compound  symmetry  system  theory  remark  result  experiment
orthorhombic AlMnMg  #47  -  r²SCAN  doubtful  highest Γ-point phonon frequency of the simulation cell 364.4 cm-1  -
monoclinic ZrHfLa₂O₇  #8  -  PBEsol  -  relative permittivity εr (electronic contribution, averaged over directions) 3.824; long-wavelength index of refraction (isotropic average) 1.956  -
CsGaS2  C2  on the lattice of CsGaSe2  r²SCAN  -  mean NN distance 2.658 Å; average distance from the S site to its 2 nearest neighbors 2.314 Å  -
trigonal PbMgSe₂  #164  -  vdW-DF3-opt2  -  computed band gap 0.60 eV  -
SiSSe  C2/m  -1.5% biaxial strain in the (001) plane  rVV10  -  lowest Γ-point phonon frequency excluding acoustic modes (imaginary reported as negative) 64.00 cm-1  -
Cr3Si-type trimolybdenum silicide  -  -  HISS  -  electronic DOS in a window of about ±0.2 eV centered on the Fermi energy 0.342 states/eV per atom  -
monoclinic SbTe₅  #10  +3% biaxial strain in the (001) plane, other dimensions held  PET-OMAD-S (machine-learned potential)  without LO-TO splitting  highest-frequency Γ mode without LO–TO splitting 127 cm-1  -
ScPdSi  P-6m2  -  PBEsol  -  in-plane ρλ product 23.65 10⁻¹⁶ Ω m²; c-axis resistivity–mean free path product 11.99 10⁻¹⁶ Ω m²; Poisson's ratio (Voigt–Reuss–Hill average) 0.296; longitudinal sound velocity vl (polycrystalline) 5.953 km s⁻¹; S-wave velocity of the polycrystalline material 3.202 km s⁻¹; Debye temperature (elastic) 421.0 K  ScPdSi (orthorhombic TiNiSi type, Pnma): Debye temperature = 354 K (calorimetric, heat capacity)